DFT results

Formula, Space group, Case, measured, Theory, Remark, Result
CO adsorbed on bare Ru(0001), -, "coverage 0.99 per nm², intact", -, r2SCAN+rVV10, this method missed its lab check, adsorption energy (negative if bound) -2.21 eV
gas-phase reaction Ga(OiPr) → Ga + OiPr, -, -, -, PBE0-D3(BJ), -, Ga-O distance to the leaving ligand in the reactant 1.789 Å; total Wiberg-Mayer bond order to the leaving ligand 1.02; relaxed force constant of the bond that breaks 284 N/m; Bader charge on the leaving ligand in the reactant -0.68 e; electronic dissociation energy to unrelaxed fragments 402 kJ/mol
a-SiO2 with a surface OH coverage of 4.1 per nm², -, "SiH3Cl adsorbed, 1.45 nm² slab cell, gas phase at 10 Pa", -, transition-state theory on HSE06-D3(BJ)//r2SCAN+rVV10, not checked against measurements; one patch of a glass that a learned potential made; the slab has a lower form, "log10 of the equilibrium fractional coverage by the intact molecule, ignoring reactions (250 °C) -5.7"
"aminated monoclinic HfO2(001), with 3.8 bridging NH2 and 3.8 bridging OH per nm²", -, "C atom (in C2H3O2; bonded to 2 O and C) of reacted acetic acid (split into C2H3O2 (on Hf) and H (on N)), coverage 0.95 per nm²", -, r2SCAN ΔSCF on r2SCAN+rVV10 geometries, "not checked against measurements; the surface is metastable, as it has a lower form; other products may be lower", initial-state part of the C 1s shift (relative to C bonded to 2 O and C in gaseous AcOH) -0.33 eV
an O vacancy in amorphous InGaZnO4 (cooled at 270 K/ps), -, "mean over samples, Fermi level at the conduction band minimum, against ½O2", -, HSE06 (relaxed in HSE06), a learned potential made the glass; not checked against measurements, formation energy at the most stable site (charge +2) 2.19 eV; formation energy at the most stable site (charge 0) 2.35 eV
non-crystalline In–Ga–Zn oxide with [In]:[Ga]:[Zn] = 1:4:1, -, "In atom (bonded to 6 O; 3.38 Å from the defect) at interstitial H (charge -1; as H on metal; nearest metals Ga at 1.6 Å, Ga at 2.2 Å, Ga at 3.2 Å, Ga at 3.3 Å and In at 3.4 Å)", -, r²SCAN, "such values missed their lab check, which had only other elements; a learned potential made the glass; usually not the lowest form at this charge; includes a lasting rearrangement of the glass", quadrupole coupling C_Q of ¹¹⁵In -339 MHz; field-gradient asymmetry η 0.33
clean Si(100)-p(2×2) surface with asymmetric dimers, -, "reacted N2H4 (split into 2 × NH2 (on Si)), θ = 0.85 nm⁻²", -, r2SCAN on r2SCAN+rVV10 geometries, other products may be lower, shift of the vacuum level by the adsorbate (relative to the adsorbate-free surface) -0.57 eV
amorphous Si3N4 with surface densities of 4.3 NH2 and 4.3 NH per nm², -, "reaction N-H* + Hf(NMe2)4 → N-Hf(NMe2)3* + HNMe2 (Hf(NMe2)4 = tetrakis(dimethylamido)hafnium) at a full inhibitor layer of CF3COOH (bound by CF3COOH + NH2* → C2O2F3* + NH3; 3.4 per nm²), less one molecule per cell,, supercell area of 1.16 nm²", -, rev-vdW-DF2//r2SCAN+rVV10, not checked against measurements; its edge-sharing tetrahedra may be unusually reactive; one patch of a glass that a learned potential made; the slab has a lower form, "transition-state energy (relative to the separated reactants) 0.20 eV; activation barrier (from the adsorbed state) 0.86 eV; shift of the transition-state energy by the inhibitor (inhibited less uninhibited surface, each at its best site) 0.83 eV; reaction energy (from the separated reactants to the adsorbed products) -0.01 eV; reaction energy (from the separated reactants to the separated products) 0.14 eV"
Ir(211) with adsorbed cyclo-C(CH3)CH2CH2CH2CH, -, -, -, detailed balance with unit sticking on r2SCAN+rVV10//rev-vdW-DF2, the same calculation in rev-vdW-DF2 missed its lab check on binding energies, log10 of the desorption rate constant in s⁻¹ (200 °C) -9.9; log10 of the desorption rate constant in s⁻¹ (300 °C) -5.1; log10 of the desorption rate constant in s⁻¹ (400 °C) -1.7
amorphous La2O3 on amorphous HfO2, -, Hf atom (bonded to 7 O at 1.94 to 2.76 Å; 0.8 Å into the amorphous HfO2 from the interface) in a stack, -, HSE06 ΔSCF, atoms' shifts narrowly missed their lab check; one small model of the interface; the frozen core made Hf's shifts 21% too large in test molecules, core-level Hf 4f binding-energy shift (relative to the mean line inside the amorphous HfO2) -0.35 eV
zincblende InP, -, interstitial Li, -, HSE06, a lower state may be missing; this method missed its lab check, highest stable charge 1 e; lowest stable charge 0.00 e
gaseous V(SH)4, -, name: tetrakis(sulfanyl)vanadium, -, ωB97X-D3(BJ), -, V-S distance (center to ligand) 2.199 Å; smallest S-V-S angle 108 degrees; largest S-V-S angle 112 degrees
reaction Pt(Cp)* → Pt(cyclo[CCHCHCHCH])* + H* on Si-terminated PtSi(011) (axes b < a < c), -, -, -, harmonic transition-state theory on rev-vdW-DF2, "this method missed its lab check on barriers; the barrier may be too low, as DFT didn't follow the whole path", "log10 of the forward rate constant in s⁻¹ (200 °C) 5.8; log10 of the forward rate constant in s⁻¹ (300 °C) 7.2; log10 of the forward rate constant in s⁻¹ (400 °C) 8.2; log10 of the backward rate constant in s⁻¹ (300 °C, per site at unit coverages) 4.2"
the reaction MoO2Br2* + SiH3* → MoO2Br* + SiH3Br* on Si-terminated hexagonal MoSi2(10-11), -, -, -, optB88-vdW//rev-vdW-DF2, this method puts whole depositions too far uphill, reaction energy (each species adsorbed separately) 0.43 eV
non-crystalline In–Ga–Zn oxide with [In]:[Ga]:[Zn] = 2:2:1, -, "random atom, defect-free", -, HSE06 ΔSCF on r2SCAN geometries, not checked against measurements; a learned potential made the glass, "core-level O 1s binding-energy shift (relative to its element's mean in the defect-free film, mean over the 4 sites where it's bonded to 3 In and 1 Ga) 0.25 eV; core-level O 1s binding-energy shift (relative to its element's mean in the defect-free film, mean over the 6 sites where it's bonded to 3 In and 1 Zn) -0.02 eV; core-level O 1s binding-energy shift (relative to its element's mean in the defect-free film, mean over the 13 sites where it's bonded to 1 In and 2 Ga) 0.37 eV; core-level O 1s binding-energy shift (relative to its element's mean in the defect-free film, mean over the 3 sites where it's bonded to 1 In, 2 Ga and 1 Zn) 0.43 eV; core-level O 1s binding-energy shift (relative to its element's mean in the defect-free film, mean over the 8 sites where it's bonded to 1 In, 1 Ga and 1 Zn) -0.36 eV; core-level O 1s binding-energy shift (relative to its element's mean in the defect-free film, mean over the 3 sites where it's bonded to 1 In, 1 Ga and 2 Zn) 0.62 eV"
reaction MoO2Br2* + Si* → MoO2Br* + SiBr* on the Mo(110) surface, -, -, -, rev-vdW-DF2, "this method missed its lab check; a lower path, on which other bonds change too, may exist", activation barrier from the separately adsorbed reactants 1.20 eV
Br substituting for one Al atom at a depth of 4.0 Å in Al-terminated Al3Ta(110), -, -, -, RPBE on rescaled rev-vdW-DF2 geometries, the same calculation in rev-vdW-DF2 missed its lab check on pure metals, "substitution energy (Br taken from gaseous HBr minus ½ H2, Al returned to solid Al) 4.48 eV"
4H-SiC, P63mc, "As-N pair (As_Si–N_C), 4H polytype, charge +1, spin 1/2, on the hexagonal site of C and the quasi-cubic site of Si, about Cs symmetry, nucleus: Si with 4 C at 1.86 to 1.89 Å, 3.02 Å from the atom with the most spin, mean of 2 alike", -, HSE06, the isotropic part lacks core polarization, isotropic ²⁹Si hyperfine coupling a -30.5 MHz; axial ²⁹Si hyperfine coupling b (A∥ = a + 2b) -2.03 MHz
a-Al2O3 with a surface OH coverage of 7.2 per nm², -, "reaction BCl3 → BCl2* + Cl*, 1.11 nm² slab cell, gas phase at 10 Pa", -, transition-state theory on r2SCAN+rVV10, this method missed its lab check on sticking probabilities; includes a surface proton's move; one patch of a glass that a learned potential made; other bonds change too; the slab has a lower form, log10 of the prefactor of the reaction from the adsorbed state in s⁻¹ (250 °C) 12.7; log10 of the rate constant of the reaction from the adsorbed state in s⁻¹ (250 °C) 8.9
Sn2Nb, Fddd, lattice parameters a < b < c, "a = 5.626, b = 9.874, c = 19.116 Å (diffraction, on the paper's own axes)", r²SCAN, -, lattice constant a 5.699 Å; lattice constant b 9.882 Å; lattice constant c 19.204 Å
B in place of one N atom 2.1 Å below the TiN(100) surface, -, -, -, BEEF-vdW on rescaled rev-vdW-DF2 geometries, the same calculation in rev-vdW-DF2 missed its lab check on pure metals, "substitution energy (B taken from gaseous BH3 minus 3/2 H2, N returned to gaseous NH3 minus 3/2 H2) 0.45 eV; segregation energy (from the like site 4.3 Å deep, negative if this site is favored) -0.14 eV"
non-crystalline Ga2O3, -, "Ga atom (with a share of the trapped electrons; neighbours O at 1.86, 1.88 and 1.92 Å; nearest metal Ga at 2.41 Å; 4.73 Å from the defect) at interstitial H (charge -1; as a hydroxyl; nearest metals Ga at 2.4 Å, Ga at 2.5 Å, Ga at 2.5 Å, Ga at 2.6 Å and Ga at 2.9 Å)", -, r2SCAN ΔSCF, "not checked against measurements; a learned potential made the glass; metals trap two of the electrons, and in HSE06 such forms are almost never as stable as charge +1; without the cell's charged background, about 0.2 eV higher per unit of positive charge", core-level Ga 2p binding-energy shift (relative to its element's mean in the defect-free film) -0.28 eV
the reaction Rh(cod)Cp(g) + 1/2 CH3OH(g) → Rh(s) + cod(g) + CpH(g) + 1/2 HCHO(g), -, "cod: 1,5-cyclooctadiene", -, RPBE//rev-vdW-DF2, "this method missed its lab check, putting depositions too far uphill", electronic reaction energy 0.50 eV; reaction free energy with each gas at 1 bar (200 °C) -0.48 eV; reaction free energy with each gas at 1 bar (300 °C) -0.67 eV; reaction free energy with each gas at 1 bar (400 °C) -0.85 eV
amorphous In-Zn mixed oxide with a molar In-to-Zn ratio of 1:3, -, "O atom (neighbours Zn at 1.93 Å (which has 4 O), Zn at 1.94 Å (4 O), Zn at 1.97 Å (4 O), Zn at 1.97 Å (4 O); 2.82 Å from the defect) at an O vacancy (charge 0; the missing O was bonded to 1 In and 3 Zn; nearest metals Zn at 1.7 Å, In at 1.9 Å, Zn at 2.1 Å, Zn at 2.4 Å and Zn at 3.2 Å), broadened by 1 eV, energy scale aligned to the experimental peak of ZnO", -, LAK with a full core hole on r2SCAN geometries, such values missed their lab check; a learned potential made the glass; it may ionize in a larger cell, onset of the O K-edge absorption (where the cross-section reaches 0.25 Mb) 532.33 eV; centroid of the O K-edge absorption (over 528 to 548 eV) 538.80 eV; peak energy of the O K-edge absorption (1st of 3 peaks) 534.3 eV; peak energy of the O K-edge absorption (2nd of 3 peaks) 536.7 eV; peak energy of the O K-edge absorption (3rd of 3 peaks) 543.4 eV
AlSb, F-43m, "vacancy on Al's site, charge -3, no free-carrier scattering", -, PBEsol (partly with r2SCAN force constants) + T-matrix and Boltzmann transport, "the same calculation in r2SCAN missed its lab check on dopants that give free carriers; the defect's scattering is probably a little low; the change in the bonds probably reaches beyond the atoms calculated; from a small supercell, whose images affect the defect strongly; a lower structure may have been missed; this charge state may not be the stable one", threshold defect concentration (lowering the lattice thermal conductivity at 300 K by 10%) 3e+18 cm⁻³; threshold defect concentration (lowering the lattice thermal conductivity at 300 K by 50%) 4.4e+19 cm⁻³
gaseous Al(SiH3)3, -, name: tris(silyl)aluminium, -, ωB97M-V//ωB97X-D3(BJ), -, change in the cation's energy on relaxing from the neutral's geometry -0.86 eV; change in the anion's energy on relaxing from the neutral's geometry -0.30 eV
CsAgCl3, I4/mmm, r2SCAN structure, -, r2SCAN + spin-orbit coupling + Boltzmann transport with a constant mean free path, "not checked against measurements; without dispersion, so weakly bound layers or chains may lie too far apart", "transverse orbital magnetoresistance Δρ/ρ (averaged over three axes, with field times mean free path at 100 T nm) 1.5 %; transverse orbital magnetoresistance Δρ/ρ (averaged over three axes, with field times mean free path at 1000 T nm) 53 %; longitudinal orbital magnetoresistance Δρ/ρ (averaged over three axes, with field times mean free path at 100 T nm) 0.35 %; longitudinal orbital magnetoresistance Δρ/ρ (averaged over three axes, with field times mean free path at 1000 T nm) 6.8 %"
amorphous In-Ga mixed oxide with a molar In-to-Ga ratio of 1:1, -, "O atom (bonded to 2 In and 1 Ga; 2.90 Å from the defect) at an O vacancy holding two H (charge +2; as one H on metal and a hydroxyl; the missing O was bonded to 2 In and 1 Ga; nearest metals Ga at 1.9 Å, In at 2.3 Å, In at 2.3 Å, Ga at 3.6 Å and In at 3.7 Å)", -, r²SCAN, "not checked against measurements; a learned potential made the glass; without the cell's charged background, about 0.2 eV higher per unit of positive charge; with the core hole its sign may differ", initial-state O 1s binding-energy shift (relative to its element's mean in the defect-free film) 0.14 eV; initial-state O 1s binding-energy shift (relative to the same atom without the defect) 0.30 eV
"EtCOOH adsorbed on hydroxylated monoclinic ZrO2(-111), with 4.5 bridging OH per nm²", -, "molecular adsorption, coverage 0.75 nm⁻²", -, r2SCAN+rVV10, "at best metastable, as a reacted form is lower in r2SCAN+rVV10; a bond of the surface opens", net Bader charge on the adsorbate -0.04 e; vacuum level shift on adsorption -0.13 eV
Ge-I, -, "substitutional Sn dopant, neutral charge state", -, PBEsol (partly with r2SCAN force constants) + T-matrix, not checked against measurements; the host's gap nearly or wholly closes in this functional, resonant phonon-scattering frequency 1.7 THz
the reaction Al(CH3)2Cl* + RuCl4* → Al(CH3)2Cl2* + RuCl3* on Al-terminated RuAl(100), -, -, -, harmonic transition-state theory on rev-vdW-DF2, "this method missed its lab check on barriers; a bond is so stretched that an adsorbate may be little more than its pieces; close to its periodic image, so may depend on the cell's size; further bonds break past the saddle", "log10 of the backward rate constant in s⁻¹ (300 °C, per site at unit coverages) 4.3"
interstitial O in a non-crystalline In-Ga-Zn mixed oxide (In:Ga:Zn = 1:3:6 by moles of metal), -, "peroxide dumbbell when relaxed at charge 0, O–Ga 1.92 Å and O–Zn 2.23 Å at one end, O–Ga 1.92/1.94 Å at the other", -, HSE06, "a learned potential made the glass; not checked against measurements, and a related check on crystals missed; one site in one model", transition level above valence band (0/-2) 1.47 eV